Simulation summary

Compound; Symmetry; Case; measured; Theory; Remark; Result
CaPo; Fm-3m; -; -; the Wannier-Mott model (on r2SCAN's masses and permittivity); by the Wannier-Mott model; first singlet exciton binding energy using G0W0 levels 0.0264 eV
MgAl10O16; #160; (10-14) face; -; r2SCAN+rVV10; may be polar; surface energy 2.08 J m⁻²
Bi2Cu4O5; #52; -; -; r²SCAN; -; optical dielectric constant calculated with r2SCAN 7.63
Ag3SbS3; P21/c; -; volume = 21.49 Å³/atom (diffraction); HSE; -; volume per atom 23.1 Å³/atom
CaCd2As2; P-3m1; -; density = 5.74 g/cm³ (CaAl2Si2 type, X-ray density, X-ray diffraction); r2SCAN+rVV10; -; "density 5.78 g cm⁻³; energy above the convex hull of competing phases -87 meV per atom; atomization energy per atom 2.94 eV/atom"
GdCo2B6; Immm; (130) surface; -; r²SCAN; -; vacuum work function 3.97 eV
PbCuF6; P-1; -; -; r²SCAN; -; "maximum on-site magnetic moment 0.80 μB; magnetisation μ0M 0.11 T; FM stabilisation energy against the most favourable competing order 2 meV per magnetic atom"
Sc2(SeO3)(SeO4)(TeO3); #14; -; -; r2SCAN+rVV10; -; net magnetization 0.00 μB per atom
PrCuGe2; #63; (0 0 1) face; -; r²SCAN; -; surface energy 0.95 J m⁻²
Hf2ZrGeO8; I-42m; -; -; r2SCAN+rVV10; -; bulk modulus B 229 GPa
rock-salt ZrC; -; -; -; derived from VASP (r2SCAN) and from the RPA on formation and cohesion (on r2SCAN's orbitals); -; absolute difference between the RPA and DFT formation energies 0.001 eV/atom
MnV2O4; Fd-3m; -; -; PBEsol+DMFT at 600 K; -; magnetic-ion character at the poorer band edge in DMFT, set to 0 if gapless or if a wide band determines the gap 85 %
Hg2GeSiAs4; #82; -; -; HSEsol; -; net magnetization 0.00 μB per atom
ScTi2Ga4; #139; spin polarisation off; -; r²SCAN; -; volume per atom 16.7 Å³/atom
half-Heusler ZrIrSb; -; -; -; the RPA on a second structure type (on r2SCAN's orbitals); -; "relative energy of the PbFCl-type phase in the random-phase approximation 320 meV per atom; unsigned energy difference vs. the PbFCl-type structure (RPA) 320 meV per atom"
Co7Zn; #187; -; -; r²SCAN; -; "density 9.07 g cm⁻³; energy above the convex hull of competing phases 63 meV per atom; atomization energy per atom 4.27 eV/atom; DOS(EF) 0.56 per eV per atom"
spinel LiTi2O4; -; (1 0 0) face; -; r²SCAN; -; surface energy 1.12 J m⁻²
TlScS2; #194; -; -; r²SCAN; -; E_form -1.59 eV/atom
CaPt6Ga4; #187; -; -; r²SCAN; -; volume per atom 16.4 Å³/atom
Nb2FeB2; #127; -; -; r²SCAN; -; E_form -0.67 eV/atom
cubic perovskite PbZrO3; -; -; -; HSE; -; net magnetization 0.00 μB per atom
GaAlTe3; #9; -; -; HSE; -; calculated band-gap energy 1.40 eV
Y2P4O13; #15; -; -; r²SCAN; -; E_form -2.87 eV/atom
FeAlSi; #99; -; -; r²SCAN; -; net magnetization 0.00 μB per atom